Within r2SCAN+D3(BJ), Ga3SbAs2 (space group I-4m2) is found to have a volume per atom of 24 Å3/atom.

Mg6Zn2GaN (space group P4/mmm) was studied in WC (remark: doubtful), where its density of states within about 0.2 eV of the Fermi energy equals 0.441 states/eV per atom.

Within HSEsol, CdCr$_{2}$Se$_{4}$ spinel is found to have a computed energy gap of 1.3 eV. In experiments on it, the optical gap is 1.3 eV (spinel, 298 K).

Within DFT-PBE, GaAl2PAs2 (space group P3m1) (+0.75% uniaxial strain along [0001]) (remark: doubtful) is found to have a static dielectric constant ε$_{0}$ of 12.

Within PBE0, orthorhombic MnNiF$_{4}$ (space group Cmmm, No. 65) is found to have a computed energy gap of 4.9 eV.

monoclinic Cd$_{3}$Cu$_{3}$S$_{5}$Se (space group Cm, No. 8) was studied in PET-OMat-S (machine-learned potential), where its enthalpy of formation equals -0.3 eV per atom.

orthorhombic PbZrO$_{3}$ (space group Pnma, No. 62) was studied in DFT-r2SCAN, where its density ρ equals 8.133 g/cm^3, its mean nearest-neighbor separation equals 2.194 Å, its lattice constant a equals 5.855 Å, its unit-cell parameter b equals 8.266 Å, its cell length c equals 5.845 Å and its shortest Pb nearest-neighbor distance equals 2.540 Å. Measurements on PbZrO3 (Pbam) find a density of 8.3 g/cm³.

Within CHGNet 0.3.0 (machine-learned potential), fluorite-type CoSi$_{2}$ ((001) plane strained biaxially by +2.4%) (remark: without LO-TO splitting) is found to have a highest-frequency Γ mode without LO–TO splitting of 155 1/cm.

trigonal MgSnN$_{2}$ (space group P3m1, No. 156) (pressure: 10 GPa) was studied in DFT-PBEsol, where its volume per atom equals 13 Å3/atom.

tetragonal Pb$_{2}$ZrHfO$_{6}$ (space group P4mm, No. 99) (at the lattice parameters of Pb$_{2}$ZrTiO$_{6}$) was studied in DFT-PBE, where its hole effective mass (harmonic mean over directions) equals 0.531 m0.

cubic ThC$_{12}$ (space group Fm$\bar{3}$m, No. 225) (at the lattice parameters of ThB$_{12}$) was studied in DFT-PBEsol, where its computed energy gap equals 0.0 eV.

Within GW (G₀W₀@PBE), wurtzite BP ((0001) plane strained biaxially by -0.5%) is found to have a computed minimum vertical band gap of 3.643 eV. In the lab, BP (F-43m) shows a smallest direct gap of 4.25 eV (film, photo- and electroreflectance).

MoGeSi (space group I4mm) (+1.6% biaxial strain in the (001) plane) was studied in DFT-PBEsol, where its (001) out-of-plane strain equals -0.624 %.

rhombohedral Ni$_{3}$CuAl$_{4}$ (space group R$\bar{3}$m, No. 166) ((0001) plane strained biaxially by -1%) was studied in DFT-PBEsol, where its (0001) out-of-plane strain equals 0.504 %.

Within SevenNet-0+D3(BJ) (machine-learned potential), HfSn3S7Se (space group Pm) is found to have a B$_{0}$ of 32 GPa.

CdZnTe2 (space group P-4m2) (-1.5% uniaxial strain along [100], other dimensions held) was studied in bond-order (force field), where its lowest zone-centre optic mode frequency (negative when imaginary) equals 88.79 1/cm.

Within DFT-PBEsol, tetragonal ordered InP$_{0.5}$As$_{0.5}$ (space group P$\bar{4}$m2, No. 115) ((001) plane strained biaxially by +2.4%) is found to have a lowest zone-centre optic mode frequency (negative when imaginary) of 54.85 1/cm.

Within DFT (LDA), monoclinic WPtSe$_{4}$ (space group P2/m, No. 10) is found to have a volume per atom of 20 Å3/atom.

WMo3Te8 (space group Pmm2) was studied in rev-vdW-DF2, where its volume per atom equals 25 Å3/atom.

hexagonal ordered Cd$_{0.5}$Zn$_{0.5}$Se (space group P6$_{3}$mc, No. 186) was studied in DFT-r2SCAN (remark: without LO-TO splitting), where its highest-frequency Γ mode without LO–TO splitting equals 233 1/cm.

orthorhombic Li$_{3}$BiO$_{4}$ (space group Pmn2$_{1}$, No. 31) was studied in PET-OMAD-S (machine-learned potential), where its isotropic shear modulus μ (Hill approximation) equals 27.88 GPa, its Young's modulus (Voigt–Reuss–Hill average) equals 72.13 GPa, its VRH Poisson's ratio equals 0.293, its longitudinal wave speed c$_{L}$ in a polycrystal equals 4.319 km/s, its isotropic aggregate V$_{S}$ equals 2.335 km/s and its Debye characteristic temperature from elastic data equals 339.6 K.

Within PBE0@PBE, BeZn3Te4 (space group Cm) (+1% uniaxial strain along [001]) is found to have a computed minimum vertical band gap of 3.093 eV.

Within DFT-r2SCAN, Zr3NbN4 (space group Cmmm) (+3.38% shear strain between [001] and [010]) is found to have a computed energy gap of 0.0 eV.

Within DFT-PBEsol, orthorhombic Ru$_{2}$Rh$_{3}$CoAl$_{6}$ (space group Pmmm, No. 47) is found to have a density of states within about 0.4 eV of the Fermi energy of 0.342 states/eV per atom.